orthorhombic Li2K4AsP in Amm2 by GGA-PBE => average volume per atom 29.8 A^3/atom
orthorhombic ZrHf4CN4 in Imm2, biaxial ε∥ = -0.8%, (001) plane by GGA-PBEsol => average volume per atom 11.5 A^3/atom
CsCl-type ruthenium monosilicide in Pm-3m by PW91 => average volume per atom 12.8 A^3/atom
CdPbAs2 in P-4m2, at 8 GPa by PET-MAD-S 1.6 (machine-learned potential) => average volume per atom 26.5 A^3/atom
gamma-Ge3N4 in Fd-3m by GGA-PBE => average volume per atom 10.3 A^3/atom
tetragonal Sc2YLaO6 in P4/mmm by SevenNet-0 (machine-learned potential) => average volume per atom 13.3 A^3/atom
hexagonal ZrSiC2 in P6_3mc by GGA-PBEsol => average volume per atom 13.1 A^3/atom
σ-AlTa2 in P4_2/mnm, uniaxial [110] strain of -1% by MACE-MPA-0 (machine-learned potential) => average volume per atom 17.1 A^3/atom
hexagonal GaB5N3P3 in P-6m2, at 1 GPa by GFN1-xTB (tight binding) (remark: doubtful: it relaxed to a cell whose proportions differ from the given one's by over 8%) => average volume per atom 12.2 A^3/atom
monoclinic Ga4SiO8 in C2/m, at 1.5 GPa by r²SCAN => average volume per atom 10.4 A^3/atom
hexagonal manganese(II) telluride (MnTe) in P6_3/mmc, biaxial ε∥ = -1.2%, (0001) plane by DFT-LDA => average volume per atom 17.0 A^3/atom; vs experiment: unstrained MnTe (Fm-3m): volume 26.73 Å³/atom (diffraction)
2H-tungsten telluride by rev-vdW-DF2 => average volume per atom 25.7 A^3/atom
monoclinic ZnCd3Se4 in Pm, at 4 GPa by CHGNet 0.3.0 (machine-learned potential) => average volume per atom 26.2 A^3/atom
antifluorite sodium sulphide by PET-OMat-S (machine-learned potential) => average volume per atom 23.6 A^3/atom; vs experiment: volume 23.39 Å³/atom (diffraction)
hexagonal nickel nitride, biaxial ε∥ = -1%, (0001) plane by PBE+rVV10L => average volume per atom 9.7 A^3/atom
orthorhombic ZnHg2MgO4 in Pmmm, at 8 GPa by BLYP => average volume per atom 12.6 A^3/atom
trigonal AlGa2As3 in P3m1, biaxial ε∥ = -2.4%, (10-10) plane by GFN1-xTB (tight binding) => average volume per atom 22.5 A^3/atom
21R-silicon carbide, biaxial ε∥ = -1.6%, (0001) plane by GGA-PBEsol => average volume per atom 10.1 A^3/atom; vs experiment: unstrained SiC (P3m1): volume 10.34 Å³/atom (diffraction)
Gd2AuSb4 in P-4m2 by SevenNet-0 (machine-learned potential) => average volume per atom 27.2 A^3/atom
orthorhombic PdSr2O3 in Immm, uniaxial [001] strain of +2% by GGA-PBEsol => average volume per atom 15.0 A^3/atom; vs experiment: unstrained PdSr2O3 (Immm): volume 15.05 Å³/atom (diffraction)
FeO in I-4m2 by DFT-LDA => average volume per atom 10.2 A^3/atom; vs experiment: FeO (R-3m): volume 10.05 Å³/atom (10 K, diffraction)
rhombohedral SnPbSeTe in R3m, biaxial ε∥ = -3.6%, (0001) plane by GGA-PBE => average volume per atom 30.4 A^3/atom
cubic perovskite potassium nickel trifluoride, biaxial ε∥ = +0.75%, (001) plane by r²SCAN (remark: not the ground state) => average volume per atom 13.0 A^3/atom
elpasolite cesium sodium lanthanum chloride in Fm-3m by GGA-PBE => average volume per atom 34.6 A^3/atom